Pb2V2O5(SeO3)2 (P-1): calculated and measured properties

Density
- calculated, r2SCAN meta-GGA: 5.88 g/cm³
- lab: 5.914 g/cm³ (triclinic, from X-ray cell)

Volume
- calculated, revTPSS: 14.13 Å³/atom
- calculated, vdW-DF2: 15.37 Å³/atom
- calculated, r2SCAN meta-GGA: 14.12 Å³/atom
- calculated, optB86b-vdW: 14.03 Å³/atom
- calculated, DFT (PBEsol): 13.85 Å³/atom
- calculated, PBE+U: 14.89 Å³/atom
- calculated, HSE06 hybrid DFT: 14.44 Å³/atom
- calculated, DFT-LDA: 13.16 Å³/atom
- calculated, DFT (PBE): 14.88 Å³/atom
- calculated, r2SCAN+D4: 13.99 Å³/atom
- calculated, rVV10: 14.41 Å³/atom
- calculated, AM05: 14.23 Å³/atom
- calculated, r2SCANh: 14.06 Å³/atom
- calculated, PBE0: 14.4 Å³/atom
- lab: 14.04 Å³/atom (293 K, diffraction)